## Ca2PoBr2 [R-3m]
rev-vdW-DF2 results
formation energy per atom: -1.82 eV/atom

## LaPt2Ge2 (lanthanum platinum germanide) [I4/mmm]
DFT (r2SCAN) results
formation energy per atom: -0.93 eV/atom

## stannite copper iron tin sulphide
DFT (r2SCAN) results
formation energy per atom: -0.48 eV/atom
observed: formation enthalpy -417.3 kJ/mol (298.15 K, calorimetry of reaction from binary sulfides)

## LiTaOF4 [I-4]
r²SCAN+rVV10 results
formation energy per atom: -3.40 eV/atom

## CdNiCrO4 [Imma]
DFT (r2SCAN) results
formation energy per atom: -1.63 eV/atom

## La3MnN3 (lanthanum manganese nitride) [Cmcm]
DFT (r2SCAN) results
formation energy per atom: -1.21 eV/atom

## LiAg2Al [Fm-3m]
DFT-PBE results
formation energy per atom: -0.26 eV/atom

## Mo4Te5Se3 [P3m1]
r²SCAN+rVV10 results
formation energy per atom: -0.45 eV/atom

## ScFeGa5 [P4/mmm]
DFT (r2SCAN) results
formation energy per atom: -0.36 eV/atom

## YHf2NbO8 [Cm]
DFT (r2SCAN) results
formation energy per atom: -3.58 eV/atom

## Na-Au-Al compound NaAu2Al [P63/mmc]
DFT (r2SCAN) results
formation energy per atom: -0.34 eV/atom

## Y-Cu-Ga compound YCuGa [Imm2]
DFT (r2SCAN) results
formation energy per atom: -0.58 eV/atom

## Cs2Mg2Te3 (cesium magnesium telluride) [C2/m]
HSEsol results
formation energy per atom: -1.16 eV/atom

## strontium hydroxide fluoride (Sr(OH)F) [P4/nmm]
r²SCAN+rVV10 results
formation energy per atom: -2.86 eV/atom

## Sr4NiO5 (strontium nickel oxide) [R-3m]
r²SCAN+U results
formation energy per atom: -2.58 eV/atom

## MgCrSb (magnesium chromium antimonide) [P4/nmm]
r²SCAN+rVV10 results
formation energy per atom: -0.28 eV/atom

## Ba2ScPaO6 (barium scandium protactinium oxide) [Fm-3m]
DFT (r2SCAN) results
formation energy per atom: -3.64 eV/atom

## YCo5 [P6/mmm]
DFT-PBE results
formation energy per atom: -0.11 eV/atom

## Sr2VO3Cl [P4/nmm]
r²SCAN+rVV10 results
formation energy per atom: -2.99 eV/atom

## HgSnAs2 (mercury tin arsenide) [I-42d]
DFT-PBE results
formation energy per atom: -0.02 eV/atom

## Co-Pt-Ga compound Co3Pt4Ga [P4/mmm]
DFT (r2SCAN) results
formation energy per atom: -0.26 eV/atom

## Ba14Tm5TaO24 [R-3]
hybrid DFT (HSE06) results
formation energy per atom: -2.98 eV/atom

## Ti-Rh compound Ti9Rh7 [Pm-3m]
DFT-PBE results
formation energy per atom: -0.68 eV/atom

## Pr-Au-Zn compound PrAu5Zn [I-4m2]
DFT (r2SCAN) results
formation energy per atom: -0.52 eV/atom

## Li3Rh4Ga [Im-3m]
DFT (r2SCAN) results
formation energy per atom: -0.23 eV/atom

## lithium niobite (LiNbO2) [P-6m2]
DFT (r2SCAN) results
formation energy per atom: -2.56 eV/atom

## Cs-Mg-Bi compound CsMg4Bi3 [P4/mmm]
r²SCAN+rVV10 results
formation energy per atom: -0.49 eV/atom

## BaB2O3F2 [P31m]
DFT (r2SCAN) results
formation energy per atom: -3.18 eV/atom

## Fe-Co-Ni-Pt compound FeCo4NiPt2 [P4/mmm]
DFT (r2SCAN) results
formation energy per atom: -0.10 eV/atom

## NpMn2Ge2 (neptunium manganese germanide) [I4/mmm]
DFT-PBE results
formation energy per atom: -0.18 eV/atom

## SrMnSi2O6 [C2]
r²SCAN+U results
formation energy per atom: -2.96 eV/atom

## CuCrO4 [Cmcm]
r²SCANh results
formation energy per atom: -1.35 eV/atom